{"formula": "Rb2PbO3", "sg": "Cmcm", "case": "on the lattice of Cs2PbO3", "xc": "HSE06@PBE", "calculated minimum vertical band gap [eV]": 2.557}
{"formula": "B1 LiBr", "case": "under 1.5 GPa pressure", "xc": "r2SCAN", "calculated minimum vertical band gap [eV]": 6.231, "lab value": "LiBr (Fm-3m) at ambient pressure: optical gap = 7.2 eV (lowest absorption peak)"}
{"formula": "Sn₂S₃Se", "case": "atomically thin sheet", "xc": "HSE06", "calculated minimum vertical band gap [eV]": 1.797}
{"formula": "smithsonite (ZnCO₃)", "case": "biaxially strained by +1.5% in the (101̄0) plane", "xc": "HSE06@PBE", "calculated minimum vertical band gap [eV]": 6.430}
{"formula": "In₂ScYN₄", "sg": "No. 8", "xc": "GW (G0W0 from PBE)", "calculated minimum vertical band gap [eV]": 1.804}
{"formula": "AlInS₃", "sg": "No. 194", "case": "uniaxial [112̄0] strain of +1%", "xc": "LDA", "calculated minimum vertical band gap [eV]": 1.101}
{"formula": "2H-SnS₂", "xc": "GW (G0W0 from PBE)", "calculated minimum vertical band gap [eV]": 2.632, "lab value": "smallest direct gap = 2.88 eV (CdI2 type (C6), direct transition, optical absorption)"}
{"formula": "MgBrI", "sg": "No. 156", "case": "uniaxial [112̄0] strain of +1.6%", "xc": "PBE+D3(BJ)", "calculated minimum vertical band gap [eV]": 3.203}
{"formula": "Al₂GaInN₄", "sg": "No. 156", "xc": "PBEsol", "calculated minimum vertical band gap [eV]": 1.117}
{"formula": "GaInN₂", "sg": "No. 186", "case": "under 6 GPa pressure", "xc": "HSE06@PBE", "calculated minimum vertical band gap [eV]": 1.449, "lab value": "In0.5Ga0.5N (alloy, wurtzite, P63mc): band gap = 1.75 eV (film, 295 K, optical absorption)"}
{"formula": "rock-salt PbS", "xc": "WC", "calculated minimum vertical band gap [eV]": 0.188, "lab value": "smallest direct gap = 0.41 eV (rocksalt, 300 K)"}
{"formula": "Sb₂Se₃", "sg": "No. 12", "xc": "HSE03", "remark": "doubtful: the step to a band edge, which was taken from another method's bands, may not hold here", "calculated minimum vertical band gap [eV]": 0.416, "lab value": "Sb2Se3 (orthorhombic, Pnma): smallest direct gap = 1.17 eV (298 K)"}
{"formula": "In₂Ca₃As₄", "sg": "No. 58", "case": "biaxially strained by +3% in the (010) plane", "xc": "HSEsol", "calculated minimum vertical band gap [eV]": 0.639}
{"formula": "Sn₂PbBaO₆", "sg": "No. 123", "case": "uniaxial [100] strain of -1%", "xc": "PBE", "calculated minimum vertical band gap [eV]": 1.622}
{"formula": "PbBa₂GeF₁₂", "sg": "No. 12", "xc": "HSE06@PBE", "calculated minimum vertical band gap [eV]": 5.541}
{"formula": "YInTe₃", "sg": "No. 9", "xc": "HSE06@PBE", "calculated minimum vertical band gap [eV]": 1.289}
{"formula": "TiSiO4", "sg": "Cmmm", "xc": "GW (G0W0 from LDA)", "calculated minimum vertical band gap [eV]": 2.782}
{"formula": "Ge₂ZrHfO₆", "sg": "No. 25", "xc": "HSE06@PBE", "calculated minimum vertical band gap [eV]": 3.109}
{"formula": "GaIn₂PAs₂", "sg": "No. 8", "case": "uniaxial [001] strain of -1%", "xc": "SCAN", "calculated minimum vertical band gap [eV]": 0.455}
{"formula": "2H-MoTe2", "sg": "P63/mmc", "case": "+2.4% uniaxial strain along [1-100]", "xc": "vdW-DF-cx", "calculated minimum vertical band gap [eV]": 0.928, "lab value": "unstrained MoTe2 (P63/mmc): smallest direct gap = 1.06 eV (spectroscopic ellipsometry)"}
{"formula": "tetragonal YOCl", "sg": "No. 129", "case": "biaxially strained by +1.5% in the (001) plane", "xc": "GW (G0W0 from PBEsol)", "calculated minimum vertical band gap [eV]": 6.813}
{"formula": "GaInAg₂O₄", "sg": "No. 10", "xc": "r2SCANh", "calculated minimum vertical band gap [eV]": 1.633}
{"formula": "ZnCdTe₂", "sg": "No. 115", "xc": "PBE0", "calculated minimum vertical band gap [eV]": 2.430}
{"formula": "Ti₃Sr₂BaO₉", "sg": "No. 65", "xc": "mBJ", "calculated minimum vertical band gap [eV]": 2.990}
{"formula": "GaS", "sg": "No. 166", "case": "biaxially strained by +2.4% in the (0001) plane", "xc": "PBE", "calculated minimum vertical band gap [eV]": 0.852, "lab value": "GaS (3-layer polytype, R-3m): band gap = 2.55 eV (film, room-temperature photoluminescence)"}
{"formula": "Zn₂CdMgS₄", "sg": "No. 38", "xc": "WC", "calculated minimum vertical band gap [eV]": 1.932}
{"formula": "W3S4Se2", "case": "sheet", "xc": "PBEsol", "calculated minimum vertical band gap [eV]": 1.865}
{"formula": "tetragonal WO₃", "sg": "No. 129", "case": "-3% (001) biaxial strain, out-of-plane dimension fixed", "xc": "HSE06@PBE", "calculated minimum vertical band gap [eV]": 2.248, "lab value": "unstrained WO3 (P21/c): smallest direct gap = 3.5 eV (direct optical gap, photoelectrochemical)"}
{"formula": "Zn₂CdP₂", "sg": "No. 111", "case": "under 15 GPa pressure", "xc": "mBJ", "calculated minimum vertical band gap [eV]": 0.208}
{"formula": "Zn₂Cd₃MgO₆", "sg": "No. 156", "xc": "HSE06@PBE", "calculated minimum vertical band gap [eV]": 1.395}
{"formula": "W₂SSe₃", "sg": "No. 156", "xc": "r2SCAN", "calculated minimum vertical band gap [eV]": 1.376}
{"formula": "β-Sn₃N₄", "xc": "HSE06+D3(BJ)", "calculated minimum vertical band gap [eV]": 1.428, "lab value": "Sn3N4 (Fd-3m): band gap = 1.6 eV (powder, soft X-ray absorption and emission spectroscopy)"}